compound & space group & method & remark & magnetization M [μB per atom] & measured \\
\hline
Sr$_{3}$Mo$_{2}$Al$_{3}$ & Cmcm, orthorhombic & r²SCAN & - & 0.0 & - \\
Bi2O3 & Ama2 & r²SCAN & - & 0.0 & - \\
YMgZrN$_{3}$ & C2/m, monoclinic & r²SCAN & - & 0.0 & - \\
NiPdSi & P$\bar{6}$2m, hexagonal & r²SCAN & - & 0.0 & - \\
LaMn$_{2}$Si$_{2}$ & I4/mmm, tetragonal & r²SCAN & - & 0.0 & net moment 0.688 μB/atom (give or take 0.08, the ferromagnetic component of a canted order, at 3 K, by neutron diffraction, on a powder) \\
HgReO3 & P-1 & r2SCAN+rVV10 & - & 0.0 & - \\
Ru$_{2}$CrGa & Fm$\bar{3}$m, cubic & r²SCAN & - & 0.0 & - \\
Mn$_{2}$SiO$_{6}$ & P4$_{2}$/mnm, tetragonal & r2SCAN+U & - & 0.0 & - \\
TiGeF$_{6}$ & P2$_{1}$3, cubic & r²SCAN & - & 0.0 & - \\
PdTi$_{3}$O$_{8}$ & P2/m, monoclinic & HSE06 & - & 0.0 & - \\
BaLa$_{2}$Ga$_{2}$As$_{4}$ & Pc, monoclinic & r²SCAN & - & 0.0 & - \\
Cu$_{2}$PF & P1, triclinic & r2SCAN+rVV10 & - & 0.0 & - \\
LiLu(NO$_{3}$)$_{4}$ & P1, triclinic & HSE06 & - & 0.0 & - \\
LaHf3As4 & R-3m & r2SCAN+rVV10 & - & 0.0 & - \\
Mg$_{7}$Ga$_{4}$ & P$\bar{6}$m2, hexagonal & r²SCAN & - & 0.0 & - \\
Au$_{3}$SeF & P2$_{1}$/c, monoclinic & r2SCAN+rVV10 & - & 0.0 & - \\
Zr7N8 & P-1 & r²SCAN & - & 0.0 & - \\
MgAg$_{4}$Bi$_{2}$ & C2/m, monoclinic & r2SCAN+rVV10 & - & 0.0 & - \\
hematite (Fe$_{2}$O$_{3}$) & - & r²SCAN & - & 0.0 & saturation moment per atom 0.002 μB (α (hematite), in a saturating field, along perpendicular to [111], weak ferromagnetic moment of canted antiferromagnet) \\
FeRh$_{2}$Al$_{3}$ & P4/mmm, tetragonal & r²SCAN & - & 0.0 & - \\
SrRhAl & P$\bar{6}$m2, hexagonal & r²SCAN & - & 0.0 & - \\
Mn$_{6}$Pd$_{7}$Al$_{5}$ & P$\bar{6}$2m, hexagonal & r²SCAN & - & 0.0 & - \\
Pd$_{8}$Be$_{7}$ & Pm$\bar{3}$m, cubic & r²SCAN & - & 0.0 & - \\
NiPd$_{2}$F$_{6}$ & P2$_{1}$, monoclinic & r2SCAN+U & - & 0.0 & - \\
LiMnO$_{2}$ & I4$_{1}$/a, tetragonal & r2SCANh & - & 0.0 & - \\
Cd$_{6}$BeCoCr$_{16}$S$_{32}$ & P3m1, trigonal & r²SCAN & - & 0.8 & - \\
Li$_{2}$NiMn$_{2}$AlO$_{8}$ & C2/m, monoclinic & r2SCAN+U & the magnetic order is undecided & 0.5 & - \\
SrNbN2 & Pmmn & r²SCAN & - & 0.0 & - \\
Bi$_{4}$O$_{4}$Se$_{3}$ & I4mm, tetragonal & r2SCAN+D4 & - & 0.0 & - \\
Bi$_{2}$Ni$_{2}$O$_{5}$ & P2, monoclinic & r2SCAN+U+rVV10 & - & 0.0 & - \\
La3NbS5 & Pnma & r2SCAN+rVV10 & - & 0.0 & - \\
Au$_{3}$Ru$_{2}$O$_{6}$ & C2/m, monoclinic & r²SCAN & - & 0.0 & - \\